DFT results

1. beta-hafnium nitride iodide: HSE03 calculated band gap 1.56 eV
2. orthorhombic ruthenium diboride: PET-MAD-S 1.6 (machine-learned potential) volume 9.0 Å³/atom; vs measured: volume = 8.97 Å³/atom (diffraction)
3. cotunnite-type barium hydride, Y replacing Ba (YBa), 1 in 8: hybrid DFT (HSE06) (remark: doubtful) net spin moment of the cell 1 μB
4. Pt4Tl2Bi3I3 (Cm): hybrid DFT (HSE06) calculated smallest direct gap 0.785 eV
5. HZO (P2$_{1}$): DFT-PBE lattice constant a 5.171 Å, lattice constant b 5.224 Å, lattice constant c 5.352 Å, density 7.777 g/cm³, mean distance to the nearest neighbour 2.092 Å, β of the conventional cell 99.71 °
6. In3GaTe2Se2 (C2), (100) surface, 8.2 Å film: MACE-MPA-0 (machine-learned potential) surface energy 0.09 J/m2
7. B33 ZrNi(001) slab, 10.0 Å film: DFT-PBEsol work function 3.99 eV
8. Ge2SnSi3N8 (Pm): GLLB-SC (remark: doubtful) hole mass (harmonic mean over directions) 2.847 m_e